Calculated properties

When ZnNiY2O6 in No. 148 (fixed Y2PdZnO6 cell) is calculated with DFT-r2SCAN, the hole mass (harmonic mean over directions) is 2.633 m_e.

When Rb3ClBr2 in No. 164 is calculated with MACE-MPA-0+D3(BJ) (machine-learned potential), the formation energy is -2.06 eV per atom.

When Ni6PdPt2Fe3 in No. 25 is calculated with DFT-HSE06, the density of states within about 0.4 eV of the Fermi level is 0.243 states/eV per atom, the spin polarisation near the Fermi level is -18.55 % and the largest spin moment on one atom is 3.635 μB.

When CdPb2S2Se in No. 44 is calculated with GW (G₀W₀@HSE06), the computed smallest direct gap is 1.798 eV.

When MoSn3Se8 in P3m1 is calculated with MS1 (remark: doubtful: it includes the strain energy of another functional's geometry), the formation energy is -0.26 eV per atom.

We ran DFT-PBEsol on LiCrO2 in C2/m (+0.75% biaxial strain in the (001) plane) and found that its largest spin moment on one atom is 2.625 μB, its energy relative to the unstrained cell is 0.793 meV/atom and its mean in-plane stress, positive in tension is 2.436 GPa. Measurements on unstrained LiCrO2 (R-3m) find an ordered moment of 2.68 μB (for Cr, give or take 0.13).

We ran WC on Ni7Mn in No. 65 and found that its magnetic moment is 0.86 μB per atom.

We ran DFT-r2SCAN on Hg3Mg3Se4Te2 in No. 156 (external pressure of 2 GPa) and found that its change in volume is -3.995 %.

When PdZrSi in No. 186 is calculated with SCAN (remark: doubtful: it includes the strain energy of another functional's geometry), the formation energy is -0.97 eV per atom.

When RuAlO3 in No. 221 is calculated with revTPSS (remark: doubtful), the reflectance at 589 nm is 62.59 %, the refractive index at 589 nm is 1.109 and the extinction coefficient at 589 nm is 2.722.

We ran DFT-PBEsol on InGaSbAs in Cm and found that its formation energy is -0.13 eV per atom.

We ran r2SCAN+D3(BJ) on VTiZrSe6 in No. 8 and found that its density of states within about 0.2 eV of the Fermi level is 0.392 states/eV per atom, its spin polarisation near the Fermi level is 65.61 % and its largest spin moment on one atom is 1.423 μB.

We ran PET-OMAD-S+D3(BJ) (machine-learned potential) on C28H20F4N6 in P21/m (remark: without LO-TO splitting) and found that its highest zone-center phonon is 3281 cm⁻¹.

We ran DFT-r2SCAN on Au3Cr5 in No. 123 (remark: doubtful: it relaxed to a cell whose proportions differ from the given one's by over 8%) and found that its volume is 15.9 Å³ per atom.

We ran rVV10 on C22H24S4 in No. 2 (remark: doubtful: the cell isn't fully relaxed) and found that its formation energy is -0.11 eV per atom.

We ran BEEF-vdW on CdCu2GeSe2Te2 in No. 42 (-1.6% axial strain in the [100] direction) and found that its computed band gap is 0.00 eV.